formula; space group; case; functional; theoretical smallest direct gap [eV]; lab value
RbInTe2 (101); I4/mcm, no. 140; 5.6-Å-thick slab; HSE06@PBE; 2.788; -
trigonal LN; -; -; GGA-PBE; 3.436; smallest direct gap = 4.12 eV (optical absorption)
β-Ge3N4; P63/m; (0001) surface, 4.7 Å film; PBE0@PBE; 2.104; -
InGaSeTe; Cm, no. 8; -; r²SCAN; 0.501; -
tetragonal chalcocite (cuprous sulfide); -; (001) surface plane, 13.0-Å-thick slab; PBEsol+D3(BJ); 0.915; Cu2S (monoclinic low chalcocite, P21/c): smallest direct gap = 1.28 eV (nanostructure, film, UV-visible reflectance)
B2NP (11-20); R3m, no. 160; 7.2-Å-thick slab; r²SCAN; 1.122; -
Mg2Pt3O8 (0001); R-3m, no. 166; 9.7-Å-thick slab; GGA-PBE; 1.796; -
B4 magnesium selenide; -; -; HSE06@PBE; 3.570; MgSe (zincblende, F-43m): band gap = 4.0 eV
cubic boron monophosphide (110); -; 11.3-Å-thick slab; GGA-PBEsol; 1.036; BP (F-43m): smallest direct gap = 4.25 eV (film, photo- and electroreflectance)
bismuth trisulfide; R-3m, no. 166; -; PBE+D3(BJ); 0.525; Bi2S3 (Pnma): smallest direct gap = 1.7 eV (electrodeposited film)
InGaPAs; Cm; (010) surface, 8.3 Å film; GGA-PBE; 1.164; -
wurtzite-derived magnesium germanium nitride; -; -; HSE06@PBE; 4.093; MgGeN2 (Pna21): band gap = 4.28 eV (film, optical transmittance)
ordered ZnSe0.5Te0.5 (11-20); P3m1, no. 156; 10.3-Å-thick slab; HSEsol; 2.546; bulk ZnSe0.5Te0.5 (alloy, F-43m): band gap = 2.3 eV
hafnium germanate (001); P2/c, no. 13; 4.9-Å-thick slab; HSEsol; 4.284; -
wurtzite zinc(II) oxide; -; -; HSEsol; 2.403; band gap = 3.4 eV (298 K)
ordered GaAs0.8Sb0.2 (010); Cm, no. 8; 6.1-Å-thick slab; HSE06@PBE; 1.160; -
ordered GaP0.25As0.75 (010); Cm, no. 8; 6.0-Å-thick slab; HSE06@PBE; 1.304; GaP0.25As0.75 (alloy, F-43m): band gap = 1.72 eV (film, photoluminescence)
SnPtS4; C2/m; sheet, 2 layers; HSE; 2.092; -
HgZnS2; R3m; (11-20) surface, 4.0 Å film; GGA-PBEsol; 1.883; -
rock-salt lead(II) telluride (001); Fm-3m, no. 225; 12.9-Å-thick slab; vdW-DF-cx; 1.041; bulk PbTe (rocksalt, Fm-3m): smallest direct gap = 0.32 eV (300 K)
InScN2; Cm; -; GGA-PBEsol; 1.502; -
Al2NP (11-20); R3m, no. 160; 10.3-Å-thick slab; GGA-PBEsol; 0.740; -
AuAlSe2; Pmn21, no. 31; two-dimensional (2D) nanosheet, number of layers: 2; HSE06@PBE; 1.206; -
Mg2SSe; R3m; (11-20) surface, 8.3 Å film; PBEsol+D3(BJ); 2.962; -
TiGeO4 (010); Cmmm, no. 65; 6.4-Å-thick slab; PBE0; 4.234; -
zinc-blende indium(III) nitride (110); -; 14.1-Å-thick slab; HSE; 0.956; bulk InN (zincblende, F-43m): band gap = 0.61 eV (direct)
ordered GaSe0.25S0.75; Cm, no. 8; two-dimensional (2D) nanosheet, layer count 1; PBE0@PBE; 4.058; -
ZnTiO2Cl2; Pmm2, no. 25; two-dimensional (2D) nanosheet, number of layers: 3; PBE+D3(BJ); 1.359; -
hexagonal-diamond Ge; P63/mmc; (10-10) surface, 3.5 Å film, hydrogen-capped; GGA-PBE; 1.480; -
ordered ZnS0.5Se0.5; R3m, no. 160; -; HSE06@PBE; 2.382; -
KO4I (001); I41/a, no. 88; 6.5-Å-thick slab; GGA-PBE; 2.606; -
Sn2Pt2S3Se5; Pm; -; HSE06@PBE; 1.470; -